DFT results

PBEsol run on Al [R-3c] finished: crystallographic density Dx = 2.680 g/cm^3, mean distance to the closest neighbouring atom = 2.802 angstrom, cell length a = 9.121 angstrom, lattice constant c = 5.568 angstrom, ⟨dNN⟩ (Al site, 4-fold coordination) = 2.805 angstrom [lab value: Al (Fm-3m): density = 2.7 g/cm³ (cast)]
PBEsol run on Ta2CrV2N5 [P3m1], ε_[0001] = -0.5%, uniaxial finished: strain averaged over the two transverse directions = 0.092 %
PET-OMat-S (machine-learned potential) run on HfSTe [R3m] (remark: doubtful: it includes the strain energy of another functional's geometry) finished: ΔEf = -1.03 eV/atom
PBEsol+D3 run on Hg4STe3 [Pmm2] finished: mean atomic volume = 31.3 Å3/atom
GFN1-xTB (tight binding) run on SiGe [Pmma], uniaxially strained by +3.6% along [001], zero transverse strain finished: lowest q = 0 optical phonon frequency ν_opt (minus sign if imaginary) = 89.97 1/cm
MACE-MPA-0 (machine-learned potential) run on NaLiTa2O6 [R3] finished: modulus of rigidity (Hill average) = 70.70 GPa, polycrystalline Young's modulus (Hill) = 172.8 GPa, second-order elastic constant C11 = 200.6 GPa, second-order elastic constant C12 = 40.96 GPa, second-order elastic constant C13 = 60.77 GPa, second-order elastic constant C33 = 206.4 GPa
PBE run on ZrSiS [P4/nmm], ε_[100] = +1.6%, uniaxial finished: lattice constant c = 8.129 angstrom, crystallographic density Dx = 4.845 g/cm^3, mean distance to the closest neighbouring atom = 2.627 angstrom, d_min(Si–first shell) = 2.527 angstrom, maximum distance from Si to its first-shell neighbors = 2.831 angstrom, strain averaged over the two transverse directions = -0.400 % [lab value: unstrained ZrSiS (tetragonal PbFCl type, P4/nmm): a = 3.545, c = 8.058 Å (single crystal, 293 K, single-crystal X-ray diffraction); unstrained ZrSiS (tetragonal, P4/nmm): density = 4.96 g/cm³ (calculated from X-ray cell)]
PBE run on Al2GaP2As [P3m1], (10-10)-plane biaxial strain: +3% finished: reciprocal of the direction-averaged inverse hole effective mass = 0.185 m0, total energy per atom referenced to zero strain = 18.06 meV atom⁻¹, average in-plane stress (σxx + σyy)/2 (tensile > 0) = 4.325 GPa
PBE run on ScGaAl6N8 [C2/m] finished: reciprocal of the direction-averaged inverse hole effective mass = 0.555 m0
PBE+D2 run on wurtzite AlN [P63mc], +1% uniaxial strain along [0001] finished: electron effective mass = 0.29 m0
MACE-MPA-0 (machine-learned potential) run on Ba2MgB6O12 [R-3] finished: mean atomic volume = 12.1 Å3/atom [lab value: volume = 11.57 Å³/atom (293 K, diffraction)]
PBEsol run on GaAl7 [P4/mmm] finished: cell length a = 5.755 angstrom, lattice constant c = 3.931 angstrom, crystallographic density Dx = 3.298 g/cm^3, mean distance to the closest neighbouring atom = 2.828 angstrom
PBEsol run on LaAu [Cmcm], (001)-plane biaxial strain: +0.5% finished: D(E) averaged from about 0.2 eV below to about 0.2 eV above EF = 0.734 states/eV per atom, average Fermi velocity = 4.374 10⁵ m/s, total energy per atom referenced to zero strain = 0.324 meV atom⁻¹, average in-plane stress (σxx + σyy)/2 (tensile > 0) = 0.371 GPa
PBE run on Ni2Au2CdGe [P-6m2] finished: crystallographic density Dx = 12.34 g/cm^3, mean distance to the closest neighbouring atom = 2.622 angstrom, cell length a = 4.406 angstrom, lattice constant c = 5.576 angstrom, ⟨dNN⟩ (Au site, 14-fold coordination) = 2.885 angstrom
SevenNet-l3i5 (machine-learned potential) run on Sr2Cu3O4Br2 [I4/mmm], +1% uniaxial strain along [001] finished: total energy per atom referenced to zero strain = 0.196 meV atom⁻¹, uniaxial stress (tension positive) = 0.328 GPa
r2SCAN run on Cd2V2O7 [C2/m], -3.6% biaxial strain in the (001) plane, other dimensions held finished: electron effective mass = 1.62 m0
r2SCAN run on Al6P5As [P3m1], (0001)-plane biaxial strain: +2% finished: theoretical bandgap energy = 1.76 eV
PBE run on CuInW2O8 [P2] finished: lowest q = 0 optical phonon frequency ν_opt (minus sign if imaginary) = 75.07 1/cm
GFN1-xTB (tight binding) run on SiGe2C [P-4m2] finished: D(E) averaged from about 0.2 eV below to about 0.2 eV above EF = 0.092 states/eV per atom
PBE run on HfV3Si8 [Amm2], ε_[001] = -0.75%, uniaxial finished: mean atomic volume = 14.0 Å3/atom
PBEsol run on Hf4BNS2 [P-3m1] finished: ΔEf = -1.52 eV/atom
GFN1-xTB (tight binding) run on NbWS4 [Cm], (100)-plane biaxial strain: +2% finished: D(E) averaged from about 0.2 eV below to about 0.2 eV above EF = 0.831 states/eV per atom, average in-plane stress (σxx + σyy)/2 (tensile > 0) = 3.315 GPa
PBE+D3(BJ) run on Hg2AsCl [P3m1] finished: D(E) averaged from about 0.2 eV below to about 0.2 eV above EF = 0.178 states/eV per atom, second-order elastic constant C11 = 53.79 GPa, second-order elastic constant C12 = 42.95 GPa, second-order elastic constant C13 = 14.49 GPa, second-order elastic constant C33 = 38.55 GPa, second-order elastic constant C44 = -0.51 GPa
revPBE run on FeCo6Pt [P4/mmm], under biaxial strain of +1.5% in the (110) plane, other dimensions fixed finished: magnetization M = 1.62 μ_B/atom